orthorhombic ZnAs was studied in r2SCAN+rVV10, where its cell volume per atom equals 19.1 A^3/atom. Experiment gives it a volume of 19.46 Å³/atom (100 K, diffraction).